| Crystal | Symmetry | Case | experiment | Method | Remark | Theoretical electronic band gap [eV] |
|---|---|---|---|---|---|---|
| ScBN2 | Pna21 | at 5 GPa | - | r2SCAN | - | 2.2 |
| In$_{4}$Ga$_{2}$Se$_{5}$S | - | 2D slab, +0.75% equibiaxial in-plane strain | - | PBE0@PBE | - | 3.0 |
| Ga6PAs5 | Cm | -2.25% biaxial strain in the (001) plane | - | WC | - | 0.4 |
| Si3CGe2 | I-4m2 | - | - | vdW-DF-cx | - | 0.0 |
| CeTi | No. 166 | - | - | TPSS | - | 0.0 |
| Ti$_{2}$Si$_{3}$C$_{3}$Sn$_{2}$ | No. 160 | - | - | PBE | - | 0.0 |
| TiTa2NbAl12 | Pmmm | +6.75% shear strain between [010] and [001] | - | LDA | - | 0.0 |
| Sn$_{3}$GeSi$_{2}$N$_{8}$ | No. 6 | - | - | HSE06@PBE | - | 2.5 |
| tetragonal PbTiO$_{3}$ | No. 99 | - | - | PBE0 | - | 4.0 |
| Sn4C9Si3 | P3m1 | +2.4% biaxial strain in the (0001) plane, other dimensions held | - | BLYP | - | 0.0 |
| WVO$_{4}$ | No. 65 | ferromagnetically ordered | - | PBE | - | 0.0 |
| perovskite RbMnF3 | Pm-3m | +2.4% biaxial strain in the (001) plane, other dimensions held | - | PBE | - | 2.7 |
| K$_{2}$CuSbCl$_{6}$ | No. 225 | - | - | PBE | - | 0.6 |
| MgZnO$_{2}$ | No. 12 | - | MgZnO2 (alloy, P63mc): band gap 4.5 eV (film) | HSE06@PBE | - | 3.8 |
| Co$_{2}$Ni$_{3}$Si$_{10}$ | No. 166 | - | - | r2SCAN | - | 0.0 |
| CuAu-I ordered InGaAs$_{2}$ | - | +0.75% (001) biaxial strain | Ga0.5In0.5As (alloy): band gap 0.8 eV (polycrystal, 100 K, direct, n = 5e16 to 2.5e18 cm-3, photoconductivity) | r2SCAN | - | 0.3 |
| InGa$_{3}$SeS$_{3}$ | No. 156 | - | - | PBE+D3(BJ) | - | 1.1 |
| LiCa4GaAs4 | Cm | +2.4% uniaxial strain along [001] | - | HSE06@PBE | - | 0.8 |
| LuInGa2O6 | R3 | +1.6% biaxial strain in the (0001) plane | - | SCAN | - | 2.9 |
| AlScO$_{3}$ | No. 156 | - | - | GW (G0W0 from PBE) | - | 5.5 |
| MoSeTe | No. 156 | +0.75% (0001) biaxial strain | - | HSE06@PBE | doubtful: the step to a band edge, which was taken from another method's bands, may not hold here | 0.6 |
| H$_{4}$MgO$_{2}$BrCl | No. 8 | - | - | HSE06 | - | 5.7 |
| In$_{2}$PAs | No. 25 | - | - | HSE06 | - | 0.9 |
| TlSe-type TlInS$_{2}$ | No. 140 | - | TlInS2 (monoclinic layered, C2/c): band gap 2.23 eV (300 K, optical measurements) | HSE06@PBE | - | 1.4 |